Computed values

HSE06 predicts that Ca6Fe2O (Fm-3m) has a maximum local spin moment of 3.216 Bohr magnetons.
BEEF-vdW predicts that Pb$_{2}$CdSnTe$_{4}$ (Imma) (Imma chemical order, 46% hetero-pairs) (remark: doubtful: it includes the strain energy of another functional's geometry) has an E$_{f}$ of -0.34 eV per atom.
PBEsol predicts that TiAu$_{4}$ (I4/m) (-1.5% [110] uniaxial strain) has a strain-induced change in total energy of 1.458 meV per atom and a tension-positive uniaxial stress of -1.634 GPa.
rSCAN predicts that Ge$_{6}$SSe$_{4}$Te (P3m1) has an E$_{f}$ of -0.14 eV per atom.
r2SCAN predicts that Ca$_{2}$Ni$_{2}$O$_{5}$ (P4/mmm) has a cell parameter a of 3.668 Å, a lattice constant c of 7.377 Å, a mass per unit volume of 4.643 g/cc, an average nearest-neighbor distance ⟨d$_{NN}$⟩ of 1.999 Å, a distance from nickel to the closest atom in its first coordination shell of 1.854 Å and a d$_{max}$ from Ni to its first coordination shell of 1.870 Å.
r2SCAN predicts that FeP$_{4}$ (C222$_{1}$) has an E$_{f}$ of -0.33 eV per atom.
r2SCAN gives AgCu$_{8}$ (P$\bar{3}$1m) (+1% [1$\bar{1}$00] uniaxial strain) a strain-induced change in total energy of 0.585 meV per atom and a tension-positive uniaxial stress of 1.606 GPa.
MACE-MPA-0 (machine-learned potential) gives Hf$_{2}$V$_{3}$Mo$_{2}$ (R$\bar{3}$m) a bulk modulus B of 149 GPa.
r2SCAN predicts that LuCuO$_{3}$ (Pm$\bar{3}$m) has a mass per unit volume of 9.186 g/cc, an average nearest-neighbor distance ⟨d$_{NN}$⟩ of 2.018 Å, a cell parameter a of 3.728 Å and a mean distance d$_{avg}$ of the 12 nearest atoms from the Lu site of 2.636 Å.
GW (G0W0 from r²SCAN) gives Bi$_{2}$Te$_{3}$ (C2) a theoretical minimum direct band gap of 0.855 eV. Measurements on Bi2Te3 (R-3m) find a smallest direct gap of 0.18 eV.
PBEsol predicts that SrMnAlIn2 (P4/mmm) (remark: not the ground state; doubtful) has a density of states N(E) averaged over approximately E$_{F}$ ± 0.2 eV of 0.349 states/eV per atom, a Voigt–Reuss–Hill shear modulus of 28.85 GPa, a VRH-averaged elastic modulus E of 75.71 GPa, a second-order elastic constant C$_{11}$ of 197.9 GPa, a second-order elastic constant C$_{12}$ of 4.53 GPa and a second-order elastic constant C$_{13}$ of 8.87 GPa.
PBEsol predicts that ZrRuCoGe (F$\bar{4}$3m) has a Debye temperature from elastic constants of 336.1 K.
PBEsol+DMFT gives Zr2CrMnCo2 (Cmcm) a largest screened d-shell local moment in the paramagnetic phase of 1.078 Bohr magnetons, a maximum equal-time d-shell moment of 2.268 Bohr magnetons and a quasiparticle mass renormalization of 1.664.
r2SCAN gives Li$_{3}$AgY$_{4}$Se$_{8}$ (P$\bar{3}$m1) a bulk modulus B of 47 GPa.
AM05 gives VRuCoGa (F-43m) a magnetic moment per atom of 0.24 μB/atom. In the lab, VRuCoGa (alloy, Pm-3m) shows a saturation moment per atom of 0.21 μB (5 K, VSM magnetisation isotherm up to 40 kOe).
rMS-RPBEl gives Nb$_{2}$Ir$_{3}$ (I4/mmm) a theoretical E$_{g}$ of 0.00 eV.